Formula & Symmetry & Case & Functional & Remark & Result & measured \\
\hline
TiMoTe$_4$ & - & atomically thin sheet, uniaxially strained by +1% along a shortest lattice vector & SevenNet-l3i5 (machine-learned potential) & doubtful: it relaxed to a cell whose proportions differ from the given one's by over 8% & energy relative to the unstrained cell 0.242 meV/atom; uniaxial stress, positive in tension 0.212 N/m & - \\
ScSi$_2$NbO$_8$ & I-4m2, tetragonal & - & PBEsol & - & energy of formation -3.01 eV per atom & - \\
WMoS$_2$Te$_2$ & P3m1, trigonal & - & HSE06 & - & theoretical band gap 0.92 eV & - \\
cobalt(II) selenide (CoSe) & Fm-3m, cubic & under an applied pressure of 3 GPa & PBE & - & volume 14.6 Å³ per atom & CoSe (P63/mmc) at ambient pressure: volume 15.12 Å³/atom (diffraction) \\
platinum (Pt) & - & - & r2SCAN & - & volume 15.3 Å³ per atom & volume 15.09 Å³/atom (diffraction) \\
CH & P-3m1, trigonal & shear strain of +4.5% between the [11-20] and [1-100] directions & PBE+D3(BJ) & - & lowest optical phonon at the zone centre (negative if imaginary) 1121 cm⁻¹; mean electronic relative permittivity 3.504 & - \\
tin monoxide (SnO) & Cmce, orthorhombic & - & r²SCAN+rVV10 & - & lattice constant a 4.522 Å; lattice constant b 5.149 Å; lattice constant c 12.11 Å; density 6.346 g/cm³; mean distance to the nearest neighbour 2.142 Å & SnO (tetragonal, PbO (red) type, P4/nmm): density 6.4 g/cm³ (X-ray) \\
Mn$_2$Co$_2$N & Cmmm, orthorhombic & - & PET-OMat-S (machine-learned potential) & without LO-TO splitting & top optical phonon 557 cm⁻¹ & - \\